- TaV2Ni6Hg3 [Cmmm]: r2SCAN+rVV10 mean atomic volume 13.8 Å³/atom
- TaMoCo10 [R-3]: EAM (force field) mean atomic volume 12.0 Å³/atom
- NbVMo4 [P2_1/m], -1.2% biaxial strain in the (001) plane: PET-OMAD-S (machine-learned potential) mean atomic volume 15.1 Å³/atom
- Sn2ZrPbO6 [P4mm], at 5 GPa: MACE-MPA-0+D3(BJ) (machine-learned potential) mean atomic volume 13.9 Å³/atom
- MnAgCuAl [F-43m], -1% biaxial strain in the (001) plane: r2SCAN mean atomic volume 14.7 Å³/atom
- Ta7Ir [Im-3m]: PBEsol mean atomic volume 17.0 Å³/atom
- Ba2ScAuSe6 [Fm-3m]: MACE-MPA-0 (machine-learned potential) mean atomic volume 28.5 Å³/atom
- ordered Sn0.375Ge0.25Si0.375 [P3m1], at 1 GPa: MACE-MPA-0 (machine-learned potential) mean atomic volume 25.9 Å³/atom
- ZnHfO3 [R3c]: PET-OMat-S (machine-learned potential) mean atomic volume 11.9 Å³/atom
- La2CoAuC [P4/mmm]: PBEsol mean atomic volume 20.2 Å³/atom
- K2CaHfSe4 [P2/m]: PBEsol mean atomic volume 27.0 Å³/atom
- TaTiSi [P4/nmm]: MACE-MPA-0 (machine-learned potential) mean atomic volume 16.6 Å³/atom
- RhCo6Pt [P-6m2]: PBEsol mean atomic volume 11.5 Å³/atom
- Ba2Ag2ZnO2Te2 [I4/mmm]: SevenNet-0+D3(BJ) (machine-learned potential) mean atomic volume 22.0 Å³/atom
- Y4C3 [I-43d], at 4.5 GPa: PET-OMat-S (machine-learned potential) mean atomic volume 16.7 Å³/atom
- Ba2SrIn2As4 [C2/m], +0.8% biaxial strain in the (001) plane: PET-OMat-S (machine-learned potential) mean atomic volume 31.4 Å³/atom
- TlLuTe2 [P6_3/mmc]: r2SCAN mean atomic volume 33.8 Å³/atom
- CuAl2PS2 [I-4m2]: PET-MAD-S 1.6+D3(BJ) (machine-learned potential) mean atomic volume 18.8 Å³/atom
- Rh6Zn3Al2Ga [Cmmm]: HSE06 mean atomic volume 13.3 Å³/atom
- beta-InSe [P63/mmc], +2% uniaxial strain along [0001]: r2SCAN+D3(BJ) mean atomic volume 30.2 Å³/atom
- ordered Ta0.125Nb0.875 [I4/mmm]: PBEsol mean atomic volume 17.5 Å³/atom
- NbWMo4 [Cmmm]: PBEsol mean atomic volume 15.7 Å³/atom
- Ca3RhCu [P21/m]: r2SCAN mean atomic volume 24.7 Å³/atom
- C8H7BrO2 [P-1]: rVV10 mean atomic volume 10.4 Å³/atom; vs experiment: volume = 10.70 Å³/atom (173 K, diffraction)